With r2SCAN+U+rVV10, we obtain for Fe6 H4 O11 in C2, No. 5 a largest atomic moment of 3.97 μB, a magnetisation of 0.00 T and a lead of parallel spins over the best other order of -216 meV per magnetic atom.
Calculations on Sr(VO)2(PO4)2 in Fdd2 with r2SCAN+U (remark: the magnetic order is undecided) yield a largest atomic moment of 0.75 μB, a magnetisation of 0.14 T and a lead of parallel spins over the best other order of 0.0 meV per magnetic atom. Experimentally, it has an ordered moment of 0.9 μB (powder, for V, 1.8 K, saturation magnetization per V).
Calculations on Ca2 O5 Pd2 in P42/m, No. 84 with DFT (r2SCAN) yield a largest atomic moment of 0.47 μB, a magnetisation of 0.20 T, a size of the spin polarisation at Fermi level of 99 % and a lead of parallel spins over the best other order of 8 meV per magnetic atom.
With DFT (r2SCAN), we obtain for Fe3 Sb1 Sn6 in C2/m, No. 12 (remark: the magnetic order is undecided) a largest atomic moment of 2.52 μB, a magnetisation of 0.00 T, a size of the spin polarisation at Fermi level of 0.00 % and a lead of parallel spins over the best other order of -22 meV per magnetic atom.
Calculations on Hf2 Mn1 S4 in Fd-3m, No. 227 with DFT (r2SCAN) yield a largest atomic moment of 3.97 μB, a magnetisation of 0.34 T, a size of the spin polarisation at Fermi level of 4 % and a lead of parallel spins over the best other order of 8 meV per magnetic atom.
Calculations on VCo3Be2 in Pmma with DFT (r2SCAN) yield a largest atomic moment of 0.65 μB, a magnetisation of 0.00 T and a size of the spin polarisation at Fermi level of 0.00 %.
With DFT (LDA), we obtain for Cu3 Ni3 Pd1 Pt1 in P4mm, No. 99 (remark: the magnetic order is undecided) a largest atomic moment of 0.50 μB, a magnetisation of 0.00 T, a size of the spin polarisation at Fermi level of 0.00 % and a lead of parallel spins over the best other order of -1 meV per magnetic atom.
With DFT (r2SCAN), we obtain for Al4 Fe1 Zr1 in P4/mmm, No. 123 (remark: the magnetic order is undecided) a largest atomic moment of 2.75 μB, a magnetisation of 0.31 T, a size of the spin polarisation at Fermi level of 38 % and a lead of parallel spins over the best other order of 3 meV per magnetic atom.